Calculated properties

Al2SnO5 (Pnma) / GGA-PBEsol / hole mass (harmonic mean over directions) 4.000 m_e
CeYCo₆B₄ (P6/mmm, hexagonal), +3% biaxial strain parallel to (0001) / PET-OMat-S (machine-learned potential) / energy relative to the unstrained cell 15.39 meV/atom / mean in-plane stress, positive in tension 7.104 GPa
CsBeNiF₆ (Imma, orthorhombic) / r²SCAN / largest spin moment on one atom 2.180 μB
Zn5S4Se (R3m) / Stillinger-Weber (force field) / shear modulus (Hill average) 27.10 GPa / Young's modulus (Hill average) 73.32 GPa / elastic constant C11 117.8 GPa / elastic constant C12 63.86 GPa / elastic constant C13 63.38 GPa / elastic constant C33 129.9 GPa
palladium monosilicide (P2₁3, cubic) / GGA-PBE / volume 15 Å³/atom; vs lab value: PdSi (Pnma): volume = 14.65 Å³/atom (diffraction)
WMoS2Se2 (P-6m2), -1.5% biaxial strain in the (0001) plane / PBE+D3(BJ) / lattice constant a 3.164 Å / lattice constant c 12.47 Å / density 7.708 g/cm³ / mean distance to the nearest neighbour 2.459 Å / shortest distance from S to its first shell of neighbours 2.403 Å / longest distance from S to its first shell of neighbours 2.403 Å
Li3Bi (Fm-3m), on the lattice of Li3Zn / GGA-PBEsol / lowest optical phonon at the zone centre (negative if imaginary) 223.2 cm⁻¹
ZrSnS₄ (P3̄m1, trigonal), lattice fixed to that of ZrSnSe₄ / PBE+D3(BJ) / shear modulus (Hill average) 15.94 GPa / Young's modulus (Hill average) 36.17 GPa / elastic constant C11 96.35 GPa / elastic constant C12 15.96 GPa / elastic constant C13 -0.59 GPa
CuC5N3H4S (P21), at 2 GPa / PBE+D3 (remark: doubtful) / hole mass (harmonic mean over directions) 1.475 m_e
Ga₃PSb₂ (Imm2, orthorhombic), lattice fixed to that of Ga₃PAs₂ / LDA / theoretical smallest direct gap 0.547 eV
FeCoPtNi (Pmmm) / GGA-PBEsol / net moment 1.4 μB/atom; vs lab value: Fe0.25Co0.25Ni0.25Pt0.25 (alloy, Fm-3m): saturation moment per atom = 1.456 μB (50 K, isothermal magnetization curve)
CoAg₂Al (P3m1, trigonal), under uniaxial strain of +0.75% in the [112̄0] direction / PET-OMat-S (machine-learned potential) / energy relative to the unstrained cell 0.262 meV/atom / uniaxial stress, positive in tension 0.692 GPa
lithium hexafluorostannate (P3̄1m, trigonal) / GGA-PBEsol / lowest optical phonon at the zone centre (negative if imaginary) 166.3 cm⁻¹ / mean electronic relative permittivity 2.277 / long-wavelength refractive index (mean over directions) 1.509 / birefringence (extraordinary less ordinary index) 0.003
Z-phase NbCrN, +1.2% biaxial strain parallel to (001) / GGA-PBE / lattice constant a 3.059 Å / lattice constant c 7.317 Å / density 7.709 g/cm³ / mean distance to the nearest neighbour 2.068 Å / shortest distance from Nb to its first shell of neighbours 2.178 Å / longest distance from Nb to its first shell of neighbours 2.296 Å; vs lab value: unstrained NbCrN (P4/nmm): a = 3.037, c = 7.391 Å (diffraction)
MgZnO₂ (R3m, rhombohedral), at 4 GPa / r²SCAN / hole mass (harmonic mean over directions) 0.923 m_e
TiSnS₂Se₂, sheet / LDA / density of states within about 0.2 eV of the Fermi level 0.171 states/eV per atom
TaWMo2P4 (Amm2), +2% biaxial strain in the (001) plane / r²SCAN / volume 15 Å³/atom
InCrO₃ (Pna2₁, orthorhombic) / MACE-MPA-0 (machine-learned potential) (remark: without LO-TO splitting) / top optical phonon 673 cm-1
Co₅Ni₂Cu (P3m1, trigonal), lattice fixed to that of Co₅Ag₂Cu / GGA-PBE / net moment 1.2 μB/atom
GeSiO₄ (Cmmm, orthorhombic), -1.5% biaxial strain parallel to (001) / GGA-PBE / lattice constant a 6.052 Å / lattice constant b 6.114 Å / lattice constant c 2.835 Å / density 5.216 g/cm³ / mean distance to the nearest neighbour 1.816 Å / shortest distance from O to its first shell of neighbours 1.793 Å
CdAlInTe₄ (I4̄, tetragonal), at 3 GPa / HSE06@PBE / theoretical band gap 1.6 eV
Cu2WS4 (P-42m), -1.5% biaxial strain in the (001) plane / PBE+D3(BJ) / energy relative to the unstrained cell 3.933 meV/atom / mean in-plane stress, positive in tension -2.059 GPa
lithium formate monohydrate (LiCH₃O₃), -0.5% biaxial strain parallel to (001) / optB88-vdW (remark: doubtful) / hole mass (harmonic mean over directions) 5.248 m_e
In₅Ga₃Te₈ (C2, monoclinic) / HSE06@PBE / theoretical band gap 0.5 eV